First-principles data

La2 O4 Zn1 (Cmce, #64), ion: O, by: vacancy, directions: 3
functional: r²SCAN (on a learned potential's structures, which DFT didn't relax again where its forces were small, with any size correction from that potential's own relaxations)
Em (O vacancy, 3D): 1.24 eV

Pm4 Te3 Tl1 (Cmmm, #65)
functional: r²SCAN+rVV10
enthalpy of formation: -1.43 eV atom⁻¹

Cd1 Se2 Zn1 (P-4m2, #115), (100) slab
functional: r²SCAN+rVV10
electron affinity χ from a semilocal functional: 4.60 eV
semilocal ionisation potential IP = E_vac − EV: 5.89 eV

Bi1 Sb2 Te3 (P-3m1, #164)
functional: HSE06 hybrid DFT
net spin moment: 0.00 μB per atom

Ca3Ir2Ga2 (Pbcm)
functional: r2SCAN meta-GGA
modulus of rigidity: 29 GPa
E: 76 GPa

O3 Sn2 (R-3, #148)
functional: r²SCAN+rVV10
volume: 16.8 Å^3/atom

In1 S6 Sc3 (I4_1/amd, #141)
functional: HSE06 hybrid DFT
net spin moment: 0.00 μB per atom

O9 Ti3 Y2 (Pnma, #62)
functional: HSE06 hybrid DFT
calculated Eg^dir: 3.96 eV
calculated electronic band gap Eg with SOC included: 3.93 eV
mass density: 4.75 g/cm3
energy above the convex hull of competing phases: 54 meV atom⁻¹

TaNb6Sb (Pm-3), (201) surface
functional: r2SCAN meta-GGA
surface energy: 2.37 J m⁻²

hexagonal Pd2Ge
functional: r2SCAN meta-GGA
volume: 15.1 Å^3/atom

Ru1 Sb3 Zr5 (P6_3/mcm, #193), (11-20) slab
functional: DFT (PBEsol)
vacuum work function: 3.79 eV

Ga2 Ge1 Li2 S6 (Fdd2, #43), (111) slab, another cut
functional: r2SCAN meta-GGA
surface energy: 0.42 J m⁻²

Ba2Cu2HfS5 (C2/m)
functional: r2SCAN meta-GGA
high-frequency dielectric constant ε∞ (r2SCAN): 7.09

Sr5Ga6O14 (P21/c), interstitial Be
functional: the study of a defect (r²SCAN, against HSE06's band edges)
defect formation energy at mid-gap under the most favorable growth conditions: 0.08 eV
ΔEf of the interstitial (EF at mid-gap, μ of the pure element): -2.12 eV

Ag2InGaSe4 (I-4)
functional: DD-RSH-CAM with spin-orbit coupling
calculated Eg: 1.53 eV
observed: AgGa0.5In0.5Se2 (alloy, I-42d): band gap 1.4 eV (optical transmission edge)

Cu3 Ge1 Se4 (I-42m, #121)
functional: r²SCAN+rVV10
area fraction of {001} facets in the Wulff shape: 7.5 %